Calculated properties

Within r2SCAN, a (110) slab of CsCl-type LiPb (22.7 Å slab) is found to have a work function of 3.63 eV. An atomically thin sheet of TiPtSe₃Te [Pm, no. 6] (thickness 1 layer) was studied in rev-vdW-DF2 (remark: doubtful), where its work function equals 4.99 eV. Within PBE, a (101̄1) slab of PdNi intermetallic [R3̄m, no. 166] (9.3 Å slab) is found to have a work function of 4.92 eV. The (010) surface of Pt2GeSi [P21/m] (5.5 Å film) was studied in revPBE, where its work function equals 4.56 eV. Within PBEsol, the (100) surface of CrAs [Pnma] (8.4 Å film) (remark: doubtful: the cells may differ in a second way, such as a distortion that only some of them made, so their differences needn't come from the stated change) is found to have a work function of 5.15 eV. A (0001) slab of ω-zirconium (8.4 Å slab) was studied in r2SCAN, where its work function equals 3.37 eV. In the lab, Zr (P63/mmc) shows a work function of 4.05 eV (photoelectric measurement). Within LDA, the (001) surface of FeTi2S4 [C2/m] (15.0 Å film) (remark: doubtful) is found to have a work function of 5.23 eV. A (112̄0) slab of chromium(II) selenide [P6₃/mmc, no. 194] (3.7 Å slab) was studied in PBE (remark: not the ground state), where its work function equals 4.01 eV. Within PBE, the (100) surface of MoPt [Pmma] (6.8 Å film) is found to have a work function of 5.12 eV. Within PBEsol, a (112̄0) slab of α-bismuth (11.4 Å slab) is found to have a work function of 4.15 eV. In the lab, Bi (rhombohedral, R-3m) shows a work function of 4.34 eV. Within r2SCAN, a (101̄0) slab of W₂Ta intermetallic [P3̄m1, no. 164] (15.8 Å slab) is found to have a work function of 4.22 eV. Within LDA, a slab cut parallel to the (111) plane of gold (roughly 12 Å in thickness, outermost Au sites occupied by Cu) is found to have a work function of 4.85 eV. A slab cut parallel to the (311) plane of metallic rhodium (roughly 11 Å in thickness, outermost Rh sites occupied by Co) was studied in PBEsol, where its work function equals 4.60 eV. Within r2SCAN, the (010) surface of PbSiGe2 [Cm] (8.4 Å film) is found to have a work function of 4.71 eV. Within PBE, the (010) surface of HfTaNbC3 [Imm2] (4.5 Å film) is found to have a work function of 3.31 eV. Within LDA, an atomically thin sheet of lead tin selenide (PbSnSe₃) (remark: doubtful) is found to have a work function of 5.62 eV. Within PBEsol, a slab cut parallel to the (001) plane of niobium(IV) carbide (~11 Å thick) is found to have a work function of 3.78 eV. Within rSCAN, a (100) slab of barium nickel sulfide (BaNiS₂) [P4/nmm, no. 129] (6.5 Å slab) is found to have a work function of 4.00 eV. Within rev-vdW-DF2, a (010) slab of nickel trialuminide [C2/m, no. 12] (4.2 Å slab) is found to have a work function of 4.69 eV. Within PBE, the (101) surface of Ni2B [I4/mcm] (8.0 Å film) is found to have a work function of 4.89 eV. Within optB88-vdW, the (11-20) surface of BaAgAs [P63/mmc] (6.8 Å film) is found to have a work function of 3.82 eV. A (100) slab of Ag₂CuSn intermetallic [Pmn2₁, no. 31] (9.2 Å slab) was studied in PBE, where its work function equals 4.43 eV. Within PBE, the (110) surface of KHg2 [Imma] (6.7 Å film) is found to have a work function of 2.82 eV. A P dopant on an O site (P_O) (site 1 of 3) in a sheet of molybdic oxide (16.7% P-doped) was studied in LDA (remark: doubtful), where its work function equals 7.54 eV. A (111) slab of tellurium [Pm3̄m, no. 221] (7.3 Å slab) was studied in LDA, where its work function equals 4.87 eV. Measurements on Te (A8, P3121) find a work function of 4.76 eV (photoelectric). A Sn dopant on a Ga site (Sn_Ga) in a sheet of gallium(II) sulfide (1/18 substitution) was studied in LDA, where its work function equals 4.53 eV. A (110) slab of cubic VFeSb (4.0 Å slab) was studied in PBE (remark: doubtful), where its work function equals 4.21 eV. The (100) surface of TaMo [Cmmm] (9.7 Å film) was studied in PBE, where its work function equals 3.87 eV. A (010) slab of indium monoselenide [Pnnm, no. 58] (16.7 Å slab) was studied in LDA, where its work function equals 4.41 eV. In the lab, InSe (R3m) shows a work function of 4.5 eV ((001) face, XPS secondary-electron cutoff). The (0001) surface of dhcp Al [P63/mmc] (11.7 Å film) was studied in PBEsol, where its work function equals 4.16 eV. As measured, Al (phase not stated) has a work function of 4.28 eV (polycrystal or average over low-index faces). Within PBEsol, a (112̄0) slab of indium gallium telluride (InGaTe₂) [R3̄m, no. 166] (6.4 Å slab) is found to have a work function of 4.37 eV. Within PBEsol, a (010) slab of NbMo₅ intermetallic [Cmmm, no. 65] (6.7 Å slab) is found to have a work function of 4.81 eV.